Calculated properties

Within LDA, InAl₄GaN₆ (P3m1) (biaxially strained by +1% in the (101̄0) plane) is found to have a cell volume per atom of 11.3 Å³ per atom. Within optB88-vdW, h-BN (P63/mmc) (-0.5% biaxial strain in the (0001) plane) is found to have a cell volume per atom of 8.9 Å³ per atom. Experimentally, unstrained BN (P63/mmc) has a volume of 9.04 Å³/atom (diffraction). AlH3 (R-3c) was studied in PET-OMat-S (machine-learned potential), where its cell volume per atom equals 8.7 Å³ per atom. As measured, AlH3 (Pnnm) has a volume of 9.52 Å³/atom (293 K, diffraction). WMoS4 (R3m) (-1.2% biaxial strain in the (0001) plane) was studied in PBE+D3(BJ), where its cell volume per atom equals 17.0 Å³ per atom. Within PET-MAD-S 1.6 (machine-learned potential), Si7Ge (P-43m) (+1.2% biaxial strain in the (001) plane) is found to have a cell volume per atom of 20.7 Å³ per atom. Within PBE, VMoC (P3m1) (biaxially strained by +1% in the (112̄0) plane) is found to have a cell volume per atom of 11.9 Å³ per atom. RuIr (P6̄m2) (biaxially strained by -0.5% in the (101̄0) plane) was studied in PBE, where its cell volume per atom equals 14.0 Å³ per atom. Within PBEsol, Mg₅ZnS₆ (C2/m) (uniaxially strained by +2% along [100]) is found to have a cell volume per atom of 17.3 Å³ per atom. Sc₃AlN₄ (Cmmm) was studied in r2SCAN+SOC, where its cell volume per atom equals 10.7 Å³ per atom. Within CHGNet 0.3.0 (machine-learned potential), 2H delafossite silver aluminium oxide (biaxially strained by +1.5% in the (0001) plane) is found to have a cell volume per atom of 11.7 Å³ per atom. When unstrained AgAlO2 (P63/mmc) is measured, the volume is 11.09 Å³/atom (diffraction). Si (elemental silicon) was studied in PBEsol, where its cell volume per atom equals 20.1 Å³ per atom. When it is measured, the volume is 20.02 Å³/atom (300 K, diffraction). ZrTiSi₂ (Pm) was studied in MACE-MPA-0 (machine-learned potential), where its cell volume per atom equals 16.3 Å³ per atom. L12 ScIn₃ (biaxially strained by +2% in the (001) plane) was studied in PBEsol, where its cell volume per atom equals 22.6 Å³ per atom. Measurements on unstrained ScIn3 (Pm-3m) find a volume of 22.18 Å³/atom (diffraction). CdHgSe₂ (P4̄m2) (biaxially strained by -4.5% in the (001) plane) was studied in PBEsol, where its cell volume per atom equals 27.7 Å³ per atom. Within PET-OMAD-S (machine-learned potential), TiTaSi2 (P-6m2) is found to have a cell volume per atom of 15.1 Å³ per atom. Within r2SCAN, In₈N₅P₃ (P3m1) (biaxially strained by +3% in the (0001) plane) is found to have a cell volume per atom of 19.6 Å³ per atom. ZrBi (P6₃/mmc) was studied in r2SCAN, where its cell volume per atom equals 26.8 Å³ per atom. In the lab, ZrBi (Cmcm) shows a volume of 24.80 Å³/atom (293 K, diffraction). WVS₄ (P3̄m1) (biaxially strained by +1% in the (0001) plane) was studied in PBE+D3(BJ), where its cell volume per atom equals 17.2 Å³ per atom. PbSnS₂ (R3̄m) was studied in WC, where its cell volume per atom equals 24.6 Å³ per atom. Within PET-MAD-S 1.6 (machine-learned potential), InGaP2 (P3m1) is found to have a cell volume per atom of 23.0 Å³ per atom. MnVBi₂Br₂ (Pm) was studied in SevenNet-0 (machine-learned potential) (remark: not the ground state), where its cell volume per atom equals 28.6 Å³ per atom. K2CaC2O6 (R-3m) (-0.5% biaxial strain in the (0001) plane) was studied in PET-OMAD-S (machine-learned potential), where its cell volume per atom equals 13.6 Å³ per atom. Experimentally, unstrained K2CaC2O6 (R-3m) has a volume of 13.76 Å³/atom (diffraction). Within PET-OMat-S (machine-learned potential), Al5C3N (P63mc) is found to have a cell volume per atom of 11.5 Å³ per atom. Experimentally, Al5C3N (P63mc) has a volume of 11.22 Å³/atom (diffraction). Within PET-MAD-S 1.6 (machine-learned potential), NiCu8Sb3 (I-4m2) (+1% uniaxial strain along [001]) is found to have a cell volume per atom of 14.2 Å³ per atom.